[derived from HSE06, and from the study of self-trapping (r²SCAN, with the carrier's self-interaction removed), with any spin-orbit correction] NaSCN (sodium thiocyanate) [#62]: computed bandgap with any SOC correction, minus the depth of the hole polaron level = 3.64 eV
[r2SCAN meta-GGA] Cu3PSe4 (copper selenophosphate) [#121]: volumetric mass density = 5.46 g/cm3, ΔE vs. competing phases = -14 meV per atom, cohesive energy = 3.35 eV atom⁻¹
[r²SCAN+rVV10] KAg2PS4 [#121]: volumetric mass density = 3.89 g/cm3, ΔE vs. competing phases = -22 meV per atom, cohesive energy = 3.48 eV atom⁻¹
[an estimate of Ce³⁺'s light (r²SCAN+U ΔSCF and a learned potential's force constants, scaled to measurement)] GdScO3 (gadolinium scandate) [#62]: estimated Ce³⁺ 5d–4f photoluminescence (PL) energy = 3.11 eV
[r2SCAN meta-GGA] Ca6AuIn2 [#189]: bulk modulus B0 = 32 GPa
[r2SCAN meta-GGA] HfTa11Si24 [C2]: bulk modulus B0 = 191 GPa
[DFT-LDA] Ta3Al [Cmcm]: modulus of rigidity (G) = 79 GPa, Young's modulus = 210 GPa
[GW (G0W0@r²SCAN)] Ca3SnSe4 [#221], start: r²SCAN: computed Eg = 0.46 eV